{"formula": "trigonal TiSiC2", "sg": "P3m1", "case": "external pressure of 12 GPa", "xc": "DSH", "calculated minimum vertical band gap [eV]": 1.866}
{"formula": "rhombohedral Al7P3As3Sb", "sg": "R3m", "case": "using the Ga7P3As3Sb cell parameters", "xc": "DFT-r2SCAN", "calculated minimum vertical band gap [eV]": 1.202}
{"formula": "tetragonal MgZnO2", "sg": "P4/mmm", "case": "uniaxial strain ∥ [110]: -0.5%", "xc": "DFT-PBEsol", "calculated minimum vertical band gap [eV]": 2.883, "lab value": "MgZnO2 (alloy, P63mc): band gap 4.5 eV (film)"}
{"formula": "tetragonal BaSrW2O8", "sg": "I-4m2", "xc": "DFT-HSE06", "calculated minimum vertical band gap [eV]": 6.221}
{"formula": "cubic K2NiF6", "sg": "Fm-3m", "xc": "DFT-HSE06", "calculated minimum vertical band gap [eV]": 4.363}
{"formula": "rhombohedral KLaAg2I6", "sg": "R3", "xc": "GW (G₀W₀@r2SCAN)", "calculated minimum vertical band gap [eV]": 3.780}
{"formula": "rhombohedral CdAlAsS", "sg": "R3m", "case": "using the CdAlSbS cell parameters", "xc": "DFT-HSE06", "calculated minimum vertical band gap [eV]": 1.475}
{"formula": "SrPb3S4", "sg": "R-3m", "xc": "WC", "calculated minimum vertical band gap [eV]": 0.844}
{"formula": "low-pressure Mg3BN3", "case": "uniaxial strain ∥ [1-100]: +1.5%", "xc": "mBEEF", "calculated minimum vertical band gap [eV]": 2.006}
{"formula": "trigonal SrBePH", "sg": "P3m1", "case": "using the CaBePH cell parameters", "xc": "r2SCAN0", "calculated minimum vertical band gap [eV]": 4.067}
{"formula": "tetragonal In2GaP2Sb", "sg": "I-4m2", "xc": "GW (G₀W₀@HSE06)", "calculated minimum vertical band gap [eV]": 0.934}
{"formula": "Y2Se2Te", "sg": "P-3m1", "xc": "DFT (LDA)", "calculated minimum vertical band gap [eV]": 1.380}
{"formula": "orthorhombic MgZn2SeTe2", "sg": "Imm2", "xc": "DD-RSH-CAM", "calculated minimum vertical band gap [eV]": 2.939}
{"formula": "triclinic Cs2Sb2STe2Se", "sg": "P1", "case": "using the Rb2Sb2STe2Se cell parameters", "xc": "MS-B86bl", "calculated minimum vertical band gap [eV]": 1.578}
{"formula": "monoclinic CsRbK2Cd4As4", "sg": "C2/m", "case": "uniaxial strain ∥ [001]: -1.2%", "xc": "LC-ωPBE", "calculated minimum vertical band gap [eV]": 5.272}
{"formula": "monoclinic InB3N4", "sg": "Cm", "case": "-0.5% equibiaxial strain in (001)", "xc": "GW (G₀W₀@r2SCAN)", "calculated minimum vertical band gap [eV]": 1.629}
{"formula": "triclinic Sr4HfGe3O12", "sg": "P-1", "case": "using the Ca4HfGe3O12 cell parameters", "xc": "DFT-r2SCAN", "calculated minimum vertical band gap [eV]": 3.683}
{"formula": "orthorhombic BeCd4Se3Te2", "sg": "Imm2", "case": "external pressure of 3 GPa", "xc": "DFT-PBEsol", "calculated minimum vertical band gap [eV]": 0.617}
{"formula": "monoclinic K2PbZrTe4", "sg": "P2/m", "xc": "DFT-HSE06", "calculated minimum vertical band gap [eV]": 0.889, "m_h* (harmonic average over directions) [m0]": 0.348}
{"formula": "tetragonal AgIn2AsS2", "sg": "I-4m2", "case": "external pressure of 1 GPa", "xc": "GW (G₀W₀@HSE06)", "calculated minimum vertical band gap [eV]": 0.966}
{"formula": "trigonal HfRuI6", "sg": "P-31m", "case": "+0.75% equibiaxial strain in (0001)", "xc": "HISS", "calculated minimum vertical band gap [eV]": 3.300}
{"formula": "trigonal BeZnSeTe", "sg": "P3m1", "case": "external pressure of 0.5 GPa", "xc": "DFT-HSE06", "calculated minimum vertical band gap [eV]": 2.328}
{"formula": "tetragonal Cu2GaBSe4", "sg": "I-4", "xc": "Hartree-Fock", "remark": "doubtful: it relaxed to a cell whose proportions differ from the given one's by over 8%", "calculated minimum vertical band gap [eV]": 8.746}
{"formula": "tetragonal BaCu2O2", "sg": "I41/amd", "case": "external pressure of 9 GPa", "xc": "LAK", "calculated minimum vertical band gap [eV]": 1.820}